Au<sub>2</sub>InSn<sub>2</sub>Si<sub>3</sub> (#156) / r²SCAN / cell volume per atom 24.2 Å³/atom
Bi<sub>2</sub>WO<sub>7</sub> (#7) / r2SCAN+rVV10 / cell volume per atom 13.2 Å³/atom
Bi2SnO4 (P21) / r2SCAN+rVV10 / cell volume per atom 17.4 Å³/atom
Ni<sub>2</sub>TaO<sub>4</sub> (#10) / r2SCAN+U / cell volume per atom 13.2 Å³/atom
AlTa<sub>3</sub>N<sub>6</sub> (#33) / r²SCAN / cell volume per atom 11.6 Å³/atom
BaV<sub>2</sub>OTe<sub>2</sub> (#123) / r2SCAN+rVV10 / cell volume per atom 22.7 Å³/atom
CrGe<sub>4</sub> (#229) / r²SCAN / cell volume per atom 18.7 Å³/atom
VMoS4F (P-1) / r2SCAN+rVV10 / cell volume per atom 18.1 Å³/atom
Hf<sub>2</sub>B (#164) / r²SCAN / cell volume per atom 16.3 Å³/atom
MgZnNiPtS<sub>4</sub> (#102) / r²SCAN / cell volume per atom 19.4 Å³/atom
Zr<sub>2</sub>WO<sub>7</sub> (#140) / r2SCAN+rVV10 / cell volume per atom 14.8 Å³/atom
BaIn<sub>2</sub>Sn<sub>2</sub>Sb<sub>2</sub> (#166) / r2SCAN+rVV10 / cell volume per atom 35.2 Å³/atom
K<sub>5</sub>Hf<sub>3</sub>Ti<sub>4</sub>Te<sub>14</sub> (#164) / r²SCAN / cell volume per atom 31.2 Å³/atom
Cs3RuO2 (P42/mnm) / r²SCAN / cell volume per atom 30.3 Å³/atom
Rb2PuCl6 (Fm-3m) / HSEsol / cell volume per atom 30.6 Å³/atom [expt.: Rb2PuCl6 (P63mc): volume = 31.11 Å³/atom (diffraction)]
Ca<sub>7</sub>Ru<sub>2</sub>O<sub>12</sub> (#155) / r²SCAN / cell volume per atom 13.0 Å³/atom
TiNiGe (R3m) / r²SCAN / cell volume per atom 14.5 Å³/atom
Zr<sub>3</sub>Cu<sub>5</sub> (#64) / r²SCAN / cell volume per atom 16.0 Å³/atom
Cs<sub>2</sub>NiMnO<sub>4</sub> (#3) / r2SCAN+U / cell volume per atom 18.2 Å³/atom
YPd3Bi3 (P3m1) / r2SCAN+rVV10 / cell volume per atom 23.4 Å³/atom
CuNi<sub>4</sub>Se<sub>5</sub> (#139) / r2SCAN+rVV10 / cell volume per atom 17.4 Å³/atom
Nb<sub>2</sub>VO<sub>7</sub> (#4) / r2SCAN+U+rVV10 / cell volume per atom 11.6 Å³/atom
Cu<sub>2</sub>Hg<sub>2</sub>O<sub>5</sub> (#13) / r2SCAN+rVV10 / cell volume per atom 14.1 Å³/atom
AlHTe (C2/m) / r2SCAN+rVV10 / cell volume per atom 20.9 Å³/atom